{"formula": "rock-salt ScSe", "sg": "Fm-3m", "lab value": "volume = 20.09 Å³/atom (diffraction)", "xc": "WC", "atomic volume [A^3/atom]": 20.0}
{"formula": "In2NSb", "sg": "P3m1", "xc": "LDA", "atomic volume [A^3/atom]": 23.1}
{"formula": "L10 PtFe", "case": "-1% biaxial strain parallel to (001)", "lab value": "PtFe (P4/mmm): ordered moment = 2.8 μB (for Fe, by neutron diffraction, on a bulk sample)", "xc": "PBE", "N(E) within ~0.2 eV of E_F [states/eV per atom]": 0.642, "mean Fermi speed [10⁵ m/s]": 5.265, "spin polarization near the Fermi level [%]": -38.67, "maximum local spin moment [Bohr magnetons]": 2.900, "elastic strain energy [meV atom⁻¹]": 2.584, "average in-plane stress (tensile positive) [GPa]": -3.108}
{"formula": "CdZnS2 (cadmium zinc sulfide)", "sg": "P3m1", "xc": "SevenNet-l3i5 (machine-learned potential)", "atomic volume [A^3/atom]": 23.1}
{"formula": "CdZn3O4 (cadmium zinc oxide)", "sg": "Cm", "xc": "RPBE", "harmonic average of the effective mass of holes over crystal directions [m_e]": 0.293}
{"formula": "W2SSe3", "sg": "P-3m1", "xc": "PET-OMat-S+D3(BJ) (machine-learned potential)", "E_form [eV per atom]": -0.65}
{"formula": "ε-SnAg3", "case": "+1.2% biaxial strain parallel to (001)", "lab value": "unstrained SnAg3 (Pmmn): band gap = 0 eV (a metal, no gap)", "xc": "PBEsol", "calculated band gap [eV]": 0.00}
{"formula": "Sn2Sb2Te5", "sg": "R3m", "case": "(0001) plane strained biaxially by +2%, remaining dimensions unchanged", "xc": "r2SCAN+rVV10", "elastic strain energy [meV atom⁻¹]": 7.144, "average in-plane stress (tensile positive) [GPa]": 1.649}
{"formula": "Na2S", "sg": "P63/mmc", "case": "at 2 GPa", "xc": "PBE", "harmonic average of the effective mass of holes over crystal directions [m_e]": 0.564}
{"formula": "ZrTiGe2 (zirconium titanium germanide)", "sg": "P2/m", "xc": "optB86b-vdW", "atomic volume [A^3/atom]": 17.7}
{"formula": "Pb2HfTiO6 (lead hafnium titanium oxide)", "sg": "Pmm2", "case": "+1.6% biaxial strain parallel to (001)", "xc": "PBE", "atomic volume [A^3/atom]": 14.0}
{"formula": "YInN2 (yttrium indium nitride)", "sg": "P3m1", "xc": "PBEsol", "calculated band gap [eV]": 1.32}